crystal, space group, system, theory, remark, result, experiment
Ga2Al3PBi4, R3m, -, DFT (LDA), -, electronic DOS in a window of about ±0.2 eV centered on the Fermi energy 0.074 states/eV per atom, -
CsK2ScP2O8, P-3m1, -, hybrid DFT (HSE06), -, length of lattice vector a 5.501 Å; c-axis length 7.981 Å; calculated density 3.541 g cm⁻³; mean nearest-neighbour distance 1.870 Å, "a = 5.484, c = 7.916 Å (293 K, diffraction)"
silver niobate, P4mm, -, hybrid DFT (HSE06), -, volume 12 A^3/atom, "AgNbO3 (Pbcm): volume 12.15 Å³/atom (292 K, diffraction)"
HfMoC2, P6_3/mmc, -, DFT (r2SCAN), -, volume 11 A^3/atom, -
Ca4Pt, Pm-3m, on the lattice of Ca4Ni, DFT (r2SCAN), -, lowest zone-center optical phonon frequency (negative if imaginary) 56.17 cm^-1, -
alpha-vanadium pentoxide, Pmmn, +1% biaxial strain in the (001) plane, DFT (r2SCAN), -, "E(ε) − E(0) 2.184 meV per atom; average in-plane normal stress (+ tensile, − compressive) 2.746 GPa", -
zirconium(IV) nitride, R-3m, -1.6% biaxial strain in the (0001) plane, hybrid DFT (HSE06), -, calculated energy gap 1.8 eV, "unstrained Zr3N4 (cubic Th3P4 type, I-43d): band gap 1.6 eV (direct; spectroscopy combined with theory, soft X-ray spectroscopy)"
wurtzite cadmium sulfide, P6_3mc, +0.75% shear strain between [0001] and [1-100], PET-OMat-S+D3(BJ) (machine-learned potential), without LO-TO splitting, top zone-centre optical mode 297 cm^-1, "CdS (F-43m): highest zone-centre phonon 246 cm⁻¹ (film, 4.1 nm, 100 K, in situ resonant Raman)"
hexagonal Mn3Ge, P63/mmc, -1.2% biaxial strain in the (11-20) plane, PET-OMat-S (machine-learned potential), -, "E(ε) − E(0) 1.982 meV per atom; average in-plane normal stress (+ tensile, − compressive) -2.961 GPa", -
Fe2GaC, C2/m, -, DFT (PBEsol), not the ground state; doubtful: it relaxed to a cell whose proportions differ from the given one's by over 8%, calculated energy gap 0.0 eV, -
MgIn2PbCl6, R3, -, DFT (PBEsol), without LO-TO splitting, top zone-centre optical mode 259 cm^-1, -
CaMgGe, F-43m, -, TASK, -, harmonic mean of the directional hole effective masses 0.969 m_0, -